{"formula": "SnGe5N8", "sg": "I-4", "xc": "PET-MAD-S 1.6 (machine-learned potential)", "remark": "without LO-TO splitting", "highest optical phonon frequency at Γ [1/cm]": 849}
{"formula": "SnSi3C4", "sg": "P-43m", "case": "ε = +1% along [111], all other strain components zero", "xc": "PBE0@PBE", "remark": "doubtful: the k-points may have missed a band edge, or a crossing of bands", "calculated electronic band gap [eV]": 3.11}
{"formula": "Ag5Cl4Br", "sg": "C2/m", "xc": "MACE-MPA-0 (machine-learned potential)", "remark": "without LO-TO splitting", "highest optical phonon frequency at Γ [1/cm]": 178}
{"formula": "Sr2PbSnO6", "sg": "P4/mmm", "xc": "DFT-PBEsol", "average volume per atom [Å3/atom]": 14.3}
{"formula": "Nb2O5", "sg": "Pmm2", "xc": "DFT-PBEsol", "average volume per atom [Å3/atom]": 12.3, "experimental value": "Nb2O5 (C2/c): volume 11.91 Å³/atom (diffraction)"}
{"formula": "In2AlP3", "sg": "P3m1", "case": "lattice parameters set to In2AlAs3 values", "xc": "PET-OMAD-S+D3(BJ) (machine-learned potential)", "elastic constant C44 [GPa]": 29.49, "ν_VRH": 0.212, "longitudinal sound speed in the polycrystalline material [km/s]": 4.882, "vt (polycrystal) [km/s]": 2.950, "Debye temperature derived from elastic moduli [K]": 329.5}
{"formula": "hexagonal La2O3", "sg": "P-3m1", "case": "+1% [0001] uniaxial strain", "xc": "HSE06@PBE", "calculated electronic band gap [eV]": 5.82, "experimental value": "unstrained La2O3 (hexagonal, P-3m1): band gap 5.8 eV"}
{"formula": "BaRuO2S", "sg": "P4/mmm", "xc": "DFT-PBE", "density [g/cm3]": 6.112, "average nearest-neighbor distance [Å]": 2.313, "length of lattice vector a [Å]": 4.168, "length of lattice vector c [Å]": 4.730, "mean bond length between the Ba site and its 4 nearest neighbours [Å]": 2.947}
{"formula": "Mn6ZnSi4", "sg": "R-3m", "xc": "DFT-PBE", "average volume per atom [Å3/atom]": 12.4}
{"formula": "L12 AuCu3", "xc": "rSCAN", "near-Fermi-level density of states (DOS, window half-width ≈ 0.2 eV) [states/eV per atom]": 0.272}
{"formula": "Sn6O", "sg": "P-31m", "case": "P = 8 GPa", "xc": "DFT-PBE", "near-Fermi-level density of states (DOS, window half-width ≈ 0.2 eV) [states/eV per atom]": 0.543}
{"formula": "In5As4Sb", "sg": "I-4m2", "xc": "DFT-PBEsol", "average volume per atom [Å3/atom]": 29.4}
{"formula": "WRuIrCo", "sg": "Pmmm", "case": "-0.75% uniaxial strain along [100]", "xc": "optB88-vdW", "remark": "without LO-TO splitting", "highest optical phonon frequency at Γ [1/cm]": 225}
{"formula": "Al2AsSb", "sg": "R3m", "xc": "PET-MAD-S 1.6 (machine-learned potential)", "lowest q = 0 optical phonon frequency ν_opt (minus sign if imaginary) [1/cm]": 61.19}
{"formula": "YScMn2O6", "sg": "P-3m1", "xc": "DFT-PBE", "remark": "not the ground state", "net spin moment [Bohr magnetons per atom]": 0.80}
{"formula": "Ba2SrSn3O9", "sg": "Cmmm", "xc": "RPBE", "remark": "doubtful", "directional harmonic mean hole mass ⟨1/mh*⟩⁻¹ [m₀]": 1.017}
{"formula": "Ge7Si", "sg": "Pmm2", "case": "+3% (100) biaxial strain, out-of-plane dimension fixed", "xc": "DFT-PBEsol", "strain energy Es [meV/atom]": 20.47, "average in-plane stress (σxx + σyy)/2 (tensile > 0) [GPa]": 4.423}
{"formula": "In2AlP2As", "sg": "P3m1", "case": "+3% biaxial strain in the (0001) plane, other dimensions held", "xc": "GW (G0W0@PBE)", "calculated smallest valence-to-conduction band gap at the same k-point [eV]": 0.861}
{"formula": "cubic CsPbBr3", "case": "ε = +2% along [110], all other strain components zero", "xc": "HSE06@PBE", "calculated electronic band gap [eV]": 2.03}
{"formula": "Ru2CoNi", "sg": "R-3m", "xc": "DFT-PBEsol", "net spin moment [Bohr magnetons per atom]": 0.23}
{"formula": "ZrSn3S8", "case": "sheet, +1.5% uniaxial strain in its plane, at right angles to a shortest lattice vector, other dimensions held", "xc": "DFT (LDA)", "IP [eV]": 6.78}
{"formula": "GeTi2O6", "sg": "C222", "case": "lattice parameters set to GeHf2O6 values", "xc": "DFT (r2SCAN)", "conduction-band effective mass [m₀]": 1.37}
{"formula": "ScLuTa2O8", "sg": "Imm2", "xc": "DFT-PBE", "directional harmonic mean hole mass ⟨1/mh*⟩⁻¹ [m₀]": 2.250}
{"formula": "anatase-type ZrO2", "sg": "I41/amd", "case": "+1% [001] uniaxial strain", "xc": "HSE06@PBE", "calculated electronic band gap [eV]": 5.94, "experimental value": "unstrained ZrO2 (phase not stated): band gap 5.8 eV (indirect)"}